First-principles data

According to DFT (PBEsol), trigonal ZrP2O6F2 (P-3m1, No. 164) has a calculated energy gap of 4.18 eV.

At the HISS level, trigonal ordered In0.75Al0.25As0.5Sb0.5 (P3m1, No. 156) shows a calculated E_g^dir of 0.398 eV.

At the DFT (PBEsol) level, Sn2GePb2 (R-3m) shows a cell volume per atom of 34.7 A^3/atom.

According to DFT (r2SCAN), hexagonal HfMo2Se2Te4 (P-6m2, No. 187) (remark: doubtful: it includes the strain energy of another functional's geometry) has a formation energy per atom of -0.64 eV/atom.

At the HSE06+D3 level, InGaSSe2 (R3m) (remark: without LO-TO splitting) shows a top zone-centre optical mode of 412 1/cm.

At the EV93 level, monoclinic CaP3 (C2/m, No. 12) (using the BaP3 cell parameters) shows a calculated E_g^dir of 1.304 eV.

According to DFT (PBEsol), tetragonal CoNiTe2O2 (P4mm, No. 99) (+1.2% isotropic strain within the (001) plane) has an out-of-plane strain ε_⊥ for the (001) orientation of -1.613 %.

According to DFT (r2SCAN), monoclinic La2Ag3Al (Cm, No. 8) has a ρ of 7.175 g cm⁻³, an average nearest-neighbour interatomic distance of 2.877 Å, a length of lattice vector a of 10.86 Å, a cell parameter along the b axis of 4.736 Å, a cell length c of 7.523 Å and a lattice parameter β (conventional cell) of 131.3 degrees.

According to MACE-MPA-0 (machine-learned potential), orthorhombic CoSi (Pnma, No. 62) (+2.4% isotropic strain within the (001) plane) has a softest optical mode frequency at q = 0 (negative if unstable) of 158.1 1/cm.

According to hybrid DFT (HSE06), GaAlAsSb (Pmc21) (+1% biaxial strain in the (100) plane) has a calculated energy gap of 0.80 eV.

According to optB86b-vdW, Ni4CdSb (C2/m) (remark: doubtful: it includes the strain energy of another functional's geometry) has a formation energy per atom of 0.02 eV/atom.

At the r2SCAN+SOC level, orthorhombic RbPSSe2 (Immm, No. 71) shows a formation energy per atom of -0.71 eV/atom.

According to MN15, beta-BeO (+2% axial strain along [110] at fixed cross-section) has a calculated energy gap of 10.47 eV. In the lab, unstrained BeO (P63mc) shows a band gap of 10.4 eV.

According to GW (G0W0@r2SCAN), tetragonal ordered Ga0.2Al0.8N (I4/m, No. 87) (+1.5% axial strain along [001] at fixed cross-section) has a calculated energy gap of 4.96 eV.

According to DFT (PBEsol), tetragonal NaAgCdSiO4 (I-4, No. 82) has a calculated E_g^dir of 1.205 eV.

According to hybrid DFT (HSE06), CaRhP (P-6m2) has a calculated energy gap of 0.00 eV.

According to hybrid DFT (HSE06), ScSH (P-6m2) has a calculated E_g^dir of 1.706 eV.

According to rVV10, rhombohedral ordered Ta0.75Nb0.25Te2 (R-3m, No. 166) has an electronic DOS in a window of about ±0.4 eV centered on the Fermi energy of 0.619 states/eV per atom, a Voigt–Reuss–Hill shear modulus of 19.74 GPa, an E_VRH of 49.80 GPa, an elastic constant C11 of 87.44 GPa, an elastic constant C12 of 19.53 GPa and an elastic constant C13 of 14.66 GPa.

According to DFT (r2SCAN), anti-Ruddlesden-Popper Ca4Sb2O (I4/mmm, No. 139) has a cell volume per atom of 25.5 A^3/atom. As measured, it has a volume of 25.53 Å³/atom (diffraction).

According to PBEsol+DMFT, trigonal VZr2S3Se3 (P3m1, No. 156) has a largest lasting magnetic moment of any d shell in the paramagnetic regime of 1.047 μB, an instantaneous d-shell moment (maximum over sites) of 2.015 μB and a quasiparticle mass enhancement 1/Z of 2.001.

At the r2SCAN+D3(BJ) level, Ba2LaTaS6 (R-3) shows a formation energy per atom of -2.08 eV/atom.

At the PBEsol+D3 level, trigonal Mg2CdZn3Te6 (P3m1, No. 156) shows a formation energy per atom of -0.48 eV/atom.

At the DFT (LDA) level, trigonal ordered Mg0.5Zn0.5S0.75Te0.25 (P3m1, No. 156) (at 4 GPa) shows a cell volume per atom of 21.1 A^3/atom.

According to DFT (r2SCAN), tetragonal CaCdLaAg (P4mm, No. 99) has an electronic DOS in a window of about ±0.2 eV centered on the Fermi energy of 0.761 states/eV per atom, a mean Fermi velocity ⟨v_F⟩ of 3.701 10⁵ m/s, a Drude ħω_p (rms average over x, y and z) of 3.734 eV, a basal-plane Drude plasma energy ħω_p of 4.164 eV, a c-axis Drude plasma frequency of 2.676 eV and a ρ_0λ averaged over transport directions of 16.70 10⁻¹⁶ Ω m².

According to SevenNet-0 (machine-learned potential), W2TiB2 (P4/mbm) has an elastic constant C44 of 86.30 GPa, a VRH Poisson's ratio of 0.362, a polycrystalline longitudinal sound velocity of 5.386 km/s, a transverse elastic wave velocity in the polycrystal of 2.502 km/s and a Θ_D (elastic) of 373.2 K.

At the PET-OMat-S (machine-learned potential) level, hexagonal Ti4AsSiN2 (P-6m2, No. 187) shows an elastic constant C44 of 129.9 GPa, a VRH Poisson's ratio of 0.296, a polycrystalline longitudinal sound velocity of 7.290 km/s, a transverse elastic wave velocity in the polycrystal of 3.923 km/s and a Θ_D (elastic) of 558.6 K.

According to r2SCAN+D3(BJ)-ATM, MgCdZn2S4 (I-42m) has a cell volume per atom of 21.4 A^3/atom.

According to DFT (r2SCAN), tetragonal AgAuInBS4 (I-4, No. 82) has a cell volume per atom of 20.0 A^3/atom.

According to DFT (PBEsol), orthorhombic PbTiO3 (Imma, No. 74) has a cell volume per atom of 12.0 A^3/atom. In the lab, PbTiO3 (P4mm) shows a volume of 12.67 Å³/atom (158 K, diffraction).

At the DFT (PBEsol) level, rhombohedral CaPdP2O6 (R3, No. 146) (remark: without LO-TO splitting) shows a top zone-centre optical mode of 1207 1/cm.

At the HISS level, tetragonal TiCo2Al3 (P4/mmm, No. 123) shows an electronic DOS in a window of about ±0.2 eV centered on the Fermi energy of 0.312 states/eV per atom.

According to DFT (r2SCAN), tetragonal CsK2Au3 (P4/mmm, No. 123) (using the CsRb2Au3 cell parameters) has a calculated E_g^dir of 1.659 eV.